First-principles data

At the r2SCAN+D3(BJ) level, Pt2Se3Te (P-3m1) shows a volume per atom of 21.6 Å3/atom. Experiment gives unstrained InSb (F-43m) a volume of 34.12 Å³/atom (diffraction). According to WC, InSb-I (-2% [110] uniaxial strain) has a volume per atom of 34.0 Å3/atom. According to DFT (LDA), Mo2S2SeTe (P3m1) has a volume per atom of 19.0 Å3/atom. At the DFT-PBE level, orthorhombic InGaAlAs<sub>3</sub> (Imm2) shows a volume per atom of 25.5 Å3/atom. At the DFT-PBE level, trigonal InAlAsSb (P3m1) shows a volume per atom of 29.8 Å3/atom. According to MACE-MPA-0 (machine-learned potential), tetragonal CdCo<sub>2</sub>O<sub>3</sub> (I-4m2) (remark: not the ground state) has a volume per atom of 13.7 Å3/atom. At the WC level, orthorhombic Sr<sub>2</sub>BiTaO<sub>6</sub> (Amm2) ((010) in-plane biaxial strain of +2%) shows a volume per atom of 17.2 Å3/atom. According to DFT (r2SCAN), trigonal CuNiSe<sub>2</sub> (P3m1) ((0001) in-plane biaxial strain of -1%) has a volume per atom of 18.1 Å3/atom. According to DFT-PBEsol, La2Y2Si3 (P-6m2) has a volume per atom of 30.4 Å3/atom. According to MACE-MPA-0 (machine-learned potential), orthorhombic Li<sub>2</sub>HfO<sub>3</sub> (Immm) has a volume per atom of 10.0 Å3/atom. At the DFT-PBE level, orthorhombic Ba<sub>2</sub>TiSnO<sub>6</sub> (Pmm2) shows a volume per atom of 14.0 Å3/atom. In experiments on ZnS (4-layer polytype, P63mc), the volume is 19.81 Å³/atom (diffraction). At the SevenNet-0 (machine-learned potential) level, NaCl-type ZnS shows a volume per atom of 16.7 Å3/atom.